Simulation summary

PET-OMat-S (machine-learned potential) predicts that Hf3Zr2C4N [Cm] has a lowest optical phonon frequency at Γ (imaginary shown as negative) of 119.2 cm^-1.
DFT (PBE) predicts that Pt2IrNiGe4 [Pm] (at 1.5 gigapascals) has a lattice parameter a of 5.575 Å, a lattice parameter b of 3.661 Å, a length of lattice vector c of 6.130 Å, a ρ of 12.36 g/cc, a mean nearest-neighbour distance of 2.448 Å and a ⟨dNN⟩ (Ir site, 10-fold coordination) of 2.692 Å.
PW91 predicts that Nb3ZrO8 [Cmmm] (under biaxial strain of +3.6% in the (010) plane) (remark: doubtful: the average over energy may be far from the value at the Fermi level itself, and can even change the other way) has a density of states N(E) averaged over approximately EF ± 0.4 eV of 0.822 states/eV per atom.
DFT (PBE) predicts that CaY [Pm-3m] (-2% uniaxial strain along [110]) has a lowest optical phonon frequency at Γ (imaginary shown as negative) of 170.9 cm^-1.
SevenNet-0 (machine-learned potential) gives ScB3N4 [Imm2] (remark: doubtful: it includes the strain energy of another functional's geometry) an enthalpy of formation of -0.62 eV/atom.
PET-MAD-S 1.6 (machine-learned potential) predicts that MgGa2GeN4 [Pmm2] (under biaxial strain of -1% in the (001) plane) (remark: without LO-TO splitting) has a top zone-centre optical mode of 782 cm^-1.
MACE-MPA-0 (machine-learned potential) predicts that CoPtPd2Si4 [Pm] (+2% strain along [010], no Poisson relaxation) has a total energy per atom referenced to zero strain of 3.215 meV atom⁻¹ and a uniaxial stress (+ tensile, − compressive) of 3.582 GPa.
PET-OMat-S (machine-learned potential) gives Ru2GeSi [P21/m] a bulk modulus B0 of 193 GPa.
DFT (r2SCAN) gives Sr2ZrRuO6 [P4/mmm] a density of states N(E) averaged over approximately EF ± 0.2 eV of 0.166 states/eV per atom, a spin polarization near EF of -99.99 % and a highest spin magnetic moment among all atomic sites of 1.124 μB.
DFT (PBEsol) gives ScTaO4 [P-4m2] (at 2.5 GPa) a dilatation ΔV/V of -1.251 %.
DFT (PBE) predicts that Ag2CoAl [P3m1] has a computed band gap Eg of 0.00 eV.
AM05 predicts that Hf5P5O2 [C2/m] has an average volume per atom of 16.1 Å³/atom.
DFT (PBE) gives Sn [Pm-3m] a density of states N(E) averaged over approximately EF ± 0.4 eV of 0.546 states/eV per atom and a highest Γ-point phonon frequency of the simulation cell of 103.9 cm^-1.
DFT (PBEsol) gives LaLuO3 [C2/m] a computed min. direct gap of 3.901 eV. Measurements on LaLuO3 (Pnma) find an optical gap of 5.6 eV (at an unstated temperature, on a single crystal).
PET-OMAD-S (machine-learned potential) gives RbLaAl2As2 [Pm] a bulk modulus B0 of 26 GPa.
PET-MAD-S 1.6 (machine-learned potential) predicts that rutile TiO2 [P42/mnm] has a G_VRH of 117.9 GPa, a VRH-averaged elastic modulus E of 299.3 GPa, an energy difference ΔE with respect to the C2/c phase of -117.8 meV atom⁻¹ and a Voigt-Reuss-Hill Poisson ratio ν_VRH of 0.270. As measured, it has a shear modulus of 108.1 GPa (rutile, isotropic polycrystalline average), a Young's modulus of 283 GPa (rutile, ceramic) and a Poisson's ratio of 0.276 (Hill average of measured elastic constants).
DFT (PBE) predicts that YFe3 [R-3m] (under biaxial strain of -0.8% in the (0001) plane) has a lattice parameter a of 5.049 Å, a length of lattice vector c of 24.38 Å, a ρ of 7.119 g/cc, a mean nearest-neighbour distance of 2.572 Å, a smallest first-neighbour distance of iron of 2.445 Å and a longest center-to-vertex distance in the Fe coordination polyhedron of 2.540 Å. Experiment gives unstrained YFe3 (PuNi3 type, R-3m) a = 5.133, c = 24.6 Å.
DFT (PBEsol) gives Ta2WC3 [C2/m] an enthalpy of formation of -0.40 eV/atom.
r²SCAN+rVV10 predicts that WMo3Te8 [Pmm2] (remark: doubtful: it includes the strain energy of another functional's geometry) has an enthalpy of formation of -0.24 eV/atom.
GFN1-xTB (tight binding) gives 4H-Ge [P63/mmc] an average volume per atom of 24.4 Å³/atom. Experiment gives Ge (Fd-3m) a volume of 22.63 Å³/atom (diffraction).
DFT (r2SCAN) gives ZrRuSi [P-62m] a lattice parameter a of 6.680 Å, a length of lattice vector c of 3.697 Å, a ρ of 7.683 g/cc and a mean nearest-neighbour distance of 2.579 Å. Measurements on it find a = 6.684, c = 3.672 Å (diffraction).
SevenNet-0 (machine-learned potential) predicts that BaScO2I [Cmcm] has a lowest optical phonon frequency at Γ (imaginary shown as negative) of 44.75 cm^-1.
LAK predicts that Sr2LaTaP4 [C2/m] has a density of states N(E) averaged over approximately EF ± 0.2 eV of 0.095 states/eV per atom.
SevenNet-l3i5 (machine-learned potential) gives Pt2Co3Ni3 [P4mm] a bulk modulus B0 of 240 GPa.
GW (G0W0 from PBEsol) gives Cu2AlGaO4 [P-3m1] (-3% biaxial strain in the (0001) plane) a computed band gap Eg of 2.38 eV. As measured, unstrained CuAl0.5Ga0.5O2 (alloy, R-3m) has a band gap of 2.84 eV (optical absorption).
hybrid DFT (HSE06) gives a nanosheet of Sn3MgO4 (biaxially strained in plane by +1.5%) a computed min. direct gap of 3.563 eV.
mBJ gives LiGaO2 [P41212] (at the lattice parameters of LiAlO2) a computed min. direct gap of 5.694 eV. In experiments on unstrained LiGaO2 (Pna21), the band gap is 5.6 eV (powder, optical band gap).
DFT (PBEsol) predicts that Cd4SSe3 [Pm] has an enthalpy of formation of -0.57 eV/atom.
DFT (r2SCAN) predicts that InCu7O4 [P2/m] has a lattice parameter a of 4.363 Å, a lattice parameter b of 5.830 Å, a length of lattice vector c of 6.780 Å, a ρ of 6.094 g/cc, a mean nearest-neighbour distance of 1.896 Å and a β angle of the conventional unit cell of 99.84 deg.
DFT (PBE) gives CaMnO3 [R-3] a magnetization M of 0.00 μB per atom.
DFT (r2SCAN) gives SnGeO4 [Cmmm] (strained +1.8% in shear between [001] and [010]) a computed band gap Eg of 1.68 eV.
HSEsol predicts that VN [I4/mmm] has a highest spin magnetic moment among all atomic sites of 1.245 μB.